DFT (r2SCAN) run on Ta3Nb2B6 (Cmmm), (010) surface finished: surface formation energy = 3.7 J m-2
DFT (r2SCAN) run on orthorhombic Ca2 In1 (Pnma, orthorhombic), (101) surface plane finished: surface formation energy = 0.7 J m-2
DFT (r2SCAN) run on NiPdSi2 (Pmc21), (111) surface, no spin finished: surface formation energy = 1.5 J m-2
hybrid DFT (HSE06) run on Cu2O (Pn-3m) finished: theoretical Eg = 2.0 eV; vs experiment: band gap = 2.0 eV (cuprite)
DFT (r2SCAN) run on cubic Bi1 Co1 Ti1 (F4̄3m, cubic), (110) surface plane, spin polarization neglected finished: valence band maximum below the vacuum level = 4.3 eV
DFT (PBEsol) run on cubic N4 Sc1 Zr3 (Pm3̄m, cubic) finished: net spin moment = 0.0 μB/atom
DFT (r2SCAN) run on tetragonal Ag1 Ga2 Na1 O4 (I4̄, tetragonal) finished: E_f = -1.7 eV atom⁻¹
DFT (r2SCAN) run on delafossite silver aluminate (R3̄m, rhombohedral) finished: cell volume per atom = 11 A^3/atom; vs experiment: AgAlO2 (P63/mmc): volume = 11.09 Å³/atom (diffraction)